Computed values

According to LDA, RbClF(110) surface in I4/mmm (8.4-Å-thick slab) has an ionization energy of 6.33 eV.
At the PET-MAD-S 1.6 (machine-learned potential) level, phosphorus at the carbon position in TaNbCN in P3m1 (sublattice concentration 1/9) shows a substitutional energy of 0.30 eV.
At the LDA level, AlB2-type yttrium diboride(10-11) surface (11.4-Å-thick slab) shows an average DOS within approximately ±0.2 eV of the Fermi level of 0.380 states/eV per atom.
At the r²SCAN level, fluorine at the oxygen position (site 3 of 3) in NaFeSe2O8 in C2/m (sublattice concentration 1/24) shows a cell parameter a of 8.269 Å, a lattice constant b of 5.529 Å, a c of 7.129 Å, an average distance from the dopant atom to the nearest neighboring atom of 1.786 Å and a lattice volume change on a per-atom basis of 1.672 %.
At the WC level, Ta4In(001) surface in I4/m (3.5-Å-thick slab) (remark: doubtful: it includes the strain energy of another functional's geometry) shows a surface energy γ of 2.30 J/m2.
At the SevenNet-0+D3(BJ) (machine-learned potential) level, nitrogen at the selenium position (site 1 of 6) in MgCd2Se3 in P1 (sublattice concentration 1/12) shows a substitutional energy of 2.38 eV.
According to r²SCAN, cadmium at the scandium position (site 2 of 2) in Sc3ZrGa12 in P4/mmm (sublattice concentration 1/6) (remark: doubtful) has an average DOS within approximately ±0.4 eV of the Fermi level of 0.344 states/eV per atom.
According to DSH, phosphorus at the nitrogen position in Zr2N2S in P-3m1 (sublattice concentration 1/12) has a calculated widest band gap in the vicinity of the Fermi level of 0.940 eV and a calculated E_LUMO − E_HOMO of 0.940 eV. In experiments on Zr2N2S (P63/mmc), the optical gap is 2.9 eV (film, nanostructure, 99 nm, ellipsometry).
At the LDA level, Mg3Cd3Zn2Se8 in P-4 shows a calculated widest band gap in the vicinity of the Fermi level of 1.138 eV and a calculated E_LUMO − E_HOMO of 1.138 eV.
At the r²SCAN level, Sr4Ag(001) surface in I4/m (6.0-Å-thick slab) shows an avg. NN distance rNN of 3.369 Å, a separation of the film's two opposite outermost atomic planes of 4.028 Å and a shortest nearest-neighbor distance of 2.946 Å.
At the PET-MAD-S 1.6 (machine-learned potential) level, Hf substituting for La in La2Zn4GaAl3 in C222 (1 in 6) shows a substitutional energy of 2.29 eV.
According to r²SCAN, La2GaN3(001) surface in C2/c (5.9-Å-thick slab) has a surface energy γ of 1.39 J/m2.
According to GGA-PBEsol, a neutral selenium vacancy (next to 1 Pt and 2 Te) in a sheet of PtTeSe4 (36-atom host supercell) has an ionization energy of 5.16 eV.
At the GGA-PBEsol level, Ga6PAs5(010) surface in Cm (17.9-Å-thick slab) shows an ionization energy of 4.93 eV.
According to PET-MAD-S 1.6 (machine-learned potential), Cs2SnCl2At2 in I4/mmm has a lowest zone-center optical phonon frequency (negative if imaginary) of -42.18 1/cm.
According to GGA-PBEsol, bismuth at the antimony position in copper(I) hexafluoroantimonate in Fm-3m (sublattice concentration 1/4) has an average DOS within approximately ±0.4 eV of the Fermi level of 0.244 states/eV per atom, a spin polarisation near the Fermi level of -76.29 %, a net spin magnetisation per cell of 2 μB and a largest on-site spin moment of 0.493 μB.
At the GGA-PBEsol level, cobalt at the platinum position (8-fold site) in Pt2AuZn7 in P3m1 (sublattice concentration 1/6) (remark: doubtful) shows a substitutional energy of 2.01 eV.
At the PET-MAD-S 1.6 (machine-learned potential) level, aluminum at the zinc position in BaLaAu2Zn2 in P-3m1 (sublattice concentration 1/8) shows a substitutional energy of -0.18 eV.
At the LDA level, Fe3Pt(100) surface in I4/mmm (9.1-Å-thick slab) shows an average DOS within approximately ±0.2 eV of the Fermi level of 1.316 states/eV per atom, a spin polarisation near the Fermi level of -31.18 % and a largest on-site spin moment of 2.766 μB.
According to r2SCAN+rVV10+SOC, a 2D sheet of TiSnTaS6 in Cm (layer count 2) has a WF of 5.70 eV.
According to PET-OMAD-S (machine-learned potential), the (10-10) surface of Ti3Al in P63/mmc (4.9 Å film) has a surface energy γ of 2.10 J/m2.
According to HSE12s, the (110) surface of Sc5RhAu4 in P4/mmm (4.7 Å film) (remark: doubtful: it includes the strain energy of another functional's geometry) has a surface energy γ of 1.23 J/m2.
According to r²SCAN, Ra2FeTaO6 in Fm-3m (remark: not the ground state) has a largest on-site spin moment of 4.097 μB.
At the r2SCAN+rVV10 level, BaAuNiSn2(100) surface in P4/nmm (7.0-Å-thick slab) shows a WF of 3.54 eV.